According to HSE06, orthorhombic CsMg3ZnP3 [Pmm2] has a calculated bandgap energy of 2.0 eV.
At the r2SCAN+rVV10 level, monoclinic LaY3Se6 [P2_1/m] shows a mean Bader charge on lanthanum atoms of 1.85 e, a mean Bader charge on yttrium atoms of 1.97 e and a mean Bader charge on selenium atoms of -1.29 e.
According to r2SCAN+rVV10, monoclinic BaGa2Cl8 [P2/c] has an in-plane conduction-band effective mass of 0.54 m₀, an electron DOS effective mass of 0.68 m₀, a 300 K effective density of conduction-band states NC of 1.4e+19 cm⁻³, a ΔE to next CB of 0.37 eV, a hole effective mass of 6.6 m₀ and an in-plane hole effective mass of 5.1 m₀.
According to r2SCAN, Rh4Zn2SnGe [P4/mmm] has a dNN(Rh–Ge) of 2.59 angstrom, a dNN(Rh–Zn) of 2.59 angstrom and a dNN(Rh–Sn) of 2.71 angstrom.
At the r2SCAN level, tetragonal TaNi15Sb4 [P4/mmm] shows a magnetic moment of 0.1 μ_B/atom.
At the r2SCAN level, monoclinic ZrTa3N6 [P2_1/m] (remark: metallic, and in good metals electrons carry most of the heat) shows a ratio of bulk modulus to shear modulus of 1.96, a longitudinal elastic wave velocity (vl) of 6.75 km/s, a sound velocity vT (shear mode) of 3.72 km/s, an average acoustic velocity of 4.14 km/s, a θD of 555 K and a κ_min of 1.6 W/(m·K).
At the r2SCAN level, monoclinic Ba8Au2Si [Cm] shows an electric field gradient Vzz at Si of 1.25 ×10²¹ V/m² and a quadrupole asymmetry parameter for silicon of 0.20.
According to r2SCAN, tetragonal MgPd5S [P4/mmm] has a reflectivity (450 nm) of 53 %, a reflectivity (550 nm) of 58 %, a reflectivity (633 nm) of 65 % and a reflectivity (650 nm) of 67 %.
According to r2SCAN shifted to the HSE06 gap, monoclinic CaNb2O6 [C2/m] has a RI (long-wavelength limit) of 2.00, an electronic dielectric constant of 4.00, a 589 nm refractive index of 2.04, a static electronic birefringence of 0.149, a refractive-index anisotropy at 589 nm of 0.162 and an Abbe coefficient of 34. In experiments on CaNb2O6 (Pbcn), the refractive index is 2.1 (along b, immersion in S-Se melts).
According to r2SCAN, tetragonal BaMoRuP2 [I-4m2] has a magnetic moment of 0.0 μ_B/atom.
According to r2SCAN, hexagonal Ti3AsN2 [P6_3/mmc] has an imaginary part of the dielectric constant due to interband transitions at 3 eV of 6.6 and an imaginary part of the dielectric constant due to interband transitions at 5 eV of 7.2.
At the r2SCAN level, monoclinic Y3Pt7Ga4 [C2/m] shows a mean Bader charge on yttrium atoms of 1.82 e, a mean Bader charge on platinum atoms of -1.03 e and a mean Bader charge on gallium atoms of 0.43 e.
At the r2SCAN level, orthorhombic ZrNi5Si2 [Immm] shows an optical dielectric constant (real part, 633 nm) of -5.6 and an ε2 at 633 nm of 23.
At the r2SCAN+rVV10 level, Rb4CrSe4 [P42/nmc] shows an opposite-spin valence band edge below the VBM of 0.56 eV and an energy separation between the spin-up and spin-down conduction band minima of 1.00 eV.
At the r2SCAN+U level, cubic Ba4Bi3FeO12 [Im-3m] shows a volume scaling exponent of the magnetic moment of 0.18 and a B of 129 GPa.
At the r2SCAN level, tetragonal La2Cu4Ga3Sn [P-4m2] shows a Drude plasma frequency of 4.57 eV, a vF,rms of 5.65 ×10⁵ m/s, a ρ0λ product of 14.0 ×10⁻¹⁶ Ω m², a minimum unscreened plasma frequency of 3.67 eV, a largest intraband plasma frequency of 4.96 eV and a resistivity scaling figure of merit ρλ for the best axis of 11.9 ×10⁻¹⁶ Ω m².